Calculated properties

HSE06 predicts that Na4O(SO4) in P21 has a computed minimum direct band gap of 3.89 eV. HSE06, as a correction to r²SCAN+rVV10 predicts that a (001)-oriented monoclinic Rb2SeS4 surface in C2 has an IP (HSE06) of 5.51 eV and an electron affinity χ calculated with HSE06 of 3.12 eV. PET-MAD corrected by r²SCAN gives tetragonal Zr2GeSiSe2 in P-4m2 (temperature: 1200) a thermal expansion anisotropy (α_max − α_min along the cell axes) from 300 K to 1200 K in MD with a DFT-corrected potential of 3.9 ppm/K. r²SCAN gives a (010)-oriented orthorhombic Pt3CuAl surface in Cmcm a surface energy γ of 1.7 J m⁻². r²SCAN+rVV10 gives triclinic MgHg2Cd8RhS12 in P1 a calculated density of 5.12 g cm⁻³, a formation energy ΔEcp relative to the most competing phases of 102 meV atom⁻¹ and a cohesive energy Ec of 3.02 eV atom⁻¹. r²SCAN+rVV10 gives a (001)-oriented triclinic AgHgCdTe3 surface in P-1 a surface energy γ of 0.3 J m⁻². r²SCAN+rVV10 predicts that rhombohedral MoGa6Al7Sb6As7F in R3 has an enthalpy of formation of -0.3 eV atom⁻¹. r²SCAN gives Ti2VMo3Os in Pnma a computed Eg of 0.0 eV. r²SCAN predicts that Li3InV2O8 in P4332 has a calculated density of 4.16 g cm⁻³, a formation energy ΔEcp relative to the most competing phases of 24 meV atom⁻¹ and a cohesive energy Ec of 5.21 eV atom⁻¹. r²SCAN predicts that trigonal CsB4O6 in P-3 has a bulk modulus B of 29 GPa. HSE06 gives Sr5O2(AsO3)(AsO4) in P21 a computed minimum direct band gap of 4.20 eV, a calculated density of 4.42 g cm⁻³ and a formation energy ΔEcp relative to the most competing phases of 45 meV atom⁻¹. G0W0 from r²SCAN (with r²SCAN's spin-orbit coupling added) gives tetragonal MgCdSn2As4 in I-4 a computed lowest direct G₀W₀ quasiparticle gap including SOC of 0.82 eV and a computed difference between the direct and fundamental band gaps (G0W0+SOC) of 0.00 eV. HSE06 gives orthorhombic BeGaB3O7 in C2221 a computed Eg of 6.4 eV. r²SCAN gives tetragonal Hf4GaGe in I422 an enthalpy of formation of -0.6 eV atom⁻¹. In the lab, La2WO6 (Pmn21) shows a volume of 15.04 Å³/atom (298 K, diffraction). r²SCAN+U gives trigonal La2WO6 in P321 an atomic volume of 15 Å^3/atom. r²SCAN+rVV10 predicts that a (010)-oriented triclinic Ti6Sn4W3MoO32 surface in P1 (remark: a learned potential puts a cut that couldn't be used 0.32 J/m² lower) has an E_vac − E_CBM (semilocal DFT) of 5.45 eV and a depth of the valence band maximum below the vacuum level in semilocal DFT of 7.90 eV.